{"formula": "xonotlite (Ca₆Si₆O₁₇(OH)₂)", "sg": "P1̄, no. 2", "xc": "HSE", "calculated smallest valence-to-conduction band separation at the same k-point [eV]": 6.25}
{"formula": "Be2PN3", "sg": "Cmc21", "xc": "HSE", "calculated smallest valence-to-conduction band separation at the same k-point [eV]": 6.47}
{"formula": "rhombohedral sodium silver fluoride (NaAgF₂)", "sg": "R3̄m, no. 166", "xc": "HSE", "calculated smallest valence-to-conduction band separation at the same k-point [eV]": 3.74}
{"formula": "BaSrNI", "sg": "R-3m", "xc": "HSE", "calculated smallest valence-to-conduction band separation at the same k-point [eV]": 2.36, "bandgap calculated with spin–orbit coupling (SOC) [eV]": 2.35}
{"formula": "orthorhombic germanium(II) selenide", "xc": "HSE06+D3", "calculated smallest valence-to-conduction band separation at the same k-point [eV]": 1.41, "bandgap calculated with spin–orbit coupling (SOC) [eV]": 1.35, "density [g/cm3]": 5.42, "energy above the convex hull of competing phases [meV per atom]": -42, "expt.": "smallest direct gap = 1.21 eV (orthorhombic layered, 300 K, photoreflectance), band gap = 1.16 eV (orthorhombic), density = 5.6 g/cm³ (orthorhombic, 298 K)"}
{"formula": "diopside (CaMgSi2O6)", "sg": "C2/c", "xc": "HSE", "calculated smallest valence-to-conduction band separation at the same k-point [eV]": 7.03}
{"formula": "monoclinic strontium calcium oxide (Sr₅CaO₆)", "sg": "C2/m, no. 12", "xc": "HSE", "calculated smallest valence-to-conduction band separation at the same k-point [eV]": 4.95}
{"formula": "BaYCuS3", "sg": "Cmcm", "xc": "HSE", "calculated smallest valence-to-conduction band separation at the same k-point [eV]": 2.37, "bandgap calculated with spin–orbit coupling (SOC) [eV]": 2.11}
{"formula": "tetragonal cesium magnesium fluoride (Cs₃Mg₂F₇)", "sg": "I4/mmm, no. 139", "xc": "HSE", "calculated smallest valence-to-conduction band separation at the same k-point [eV]": 8.72}
{"formula": "PKU-5 (Al4B6O15)", "xc": "HSE", "calculated smallest valence-to-conduction band separation at the same k-point [eV]": 7.94}
{"formula": "defect chalcopyrite manganese gallium sulfide", "xc": "HSE", "calculated smallest valence-to-conduction band separation at the same k-point [eV]": 3.52, "bandgap calculated with spin–orbit coupling (SOC) [eV]": 3.52, "expt.": "band gap = 3.47 eV (single crystal, in the basal plane, spectroscopic ellipsometry), band gap = 3.75 eV (single crystal, along c, spectroscopic ellipsometry)"}
{"formula": "monoclinic rubidium lead sulfide (Rb₂PbS₂)", "sg": "P2₁/c, no. 14", "xc": "r²SCANh", "calculated smallest valence-to-conduction band separation at the same k-point [eV]": 2.43, "bandgap calculated with spin–orbit coupling (SOC) [eV]": 2.25, "density [g/cm3]": 4.09, "energy above the convex hull of competing phases [meV per atom]": 5}
{"formula": "orthorhombic lithium magnesium orthophosphate (LiMgPO₄)", "sg": "Cmcm, no. 63", "xc": "r²SCAN", "calculated smallest valence-to-conduction band separation at the same k-point [eV]": 6.45}
{"formula": "Li3CaCuN2", "sg": "Imma", "xc": "HSE", "calculated smallest valence-to-conduction band separation at the same k-point [eV]": 1.32}
{"formula": "2H-molybdenum(IV) telluride", "xc": "HSE", "calculated smallest valence-to-conduction band separation at the same k-point [eV]": 1.41, "bandgap calculated with spin–orbit coupling (SOC) [eV]": 1.14, "expt.": "smallest direct gap = 1.06 eV (roughly, as the A exciton's energy, at an unstated temperature, by spectroscopic ellipsometry, on exfoliated multilayer flakes), band gap = 0.88 eV (2H, 300 K, infrared measurement at ambient conditions)"}
{"formula": "Li(NH3)BH4", "sg": "P212121", "xc": "HSE", "calculated smallest valence-to-conduction band separation at the same k-point [eV]": 7.35}
{"formula": "orthorhombic magnesium molybdenum nitride (Mg₃MoN₄)", "sg": "Pmn2₁, no. 31", "xc": "HSE", "calculated smallest valence-to-conduction band separation at the same k-point [eV]": 4.33}
{"formula": "monoclinic barium disulfide (BaS₂)", "sg": "C2/c, no. 15", "xc": "r²SCANh", "calculated smallest valence-to-conduction band separation at the same k-point [eV]": 2.68, "density [g/cm3]": 3.75, "energy above the convex hull of competing phases [meV per atom]": -12, "expt.": "density = 3.84 g/cm³ (YbS2 type, single crystal, X-ray density, X-ray diffraction)"}
{"formula": "cubic potassium protactinium oxide (KPaO₃)", "sg": "Pm3̄m, no. 221", "xc": "r²SCAN", "calculated smallest valence-to-conduction band separation at the same k-point [eV]": 3.68}
{"formula": "Cu2InGaTe4", "sg": "I-4", "xc": "HSE", "calculated smallest valence-to-conduction band separation at the same k-point [eV]": 1.22, "expt.": "Cu2InGaTe4 (alloy, I-42d): band gap = 1.27 eV (film, optical absorption)"}
{"formula": "LiPN2", "sg": "I-42d", "xc": "r²SCANh", "calculated smallest valence-to-conduction band separation at the same k-point [eV]": 6.01, "density [g/cm3]": 2.97, "energy above the convex hull of competing phases [meV per atom]": -215}
{"formula": "triclinic RaAlSi₅O₂N₇", "sg": "P1, no. 1", "xc": "HSE", "calculated smallest valence-to-conduction band separation at the same k-point [eV]": 5.79}
{"formula": "tetragonal dimagnesium cobalt pentahydride", "xc": "HSE", "calculated smallest valence-to-conduction band separation at the same k-point [eV]": 2.59}
{"formula": "triclinic copper(II) metavanadate (CuV₂O₆)", "sg": "P1̄, no. 2", "xc": "r²SCAN+U", "calculated smallest valence-to-conduction band separation at the same k-point [eV]": 1.59}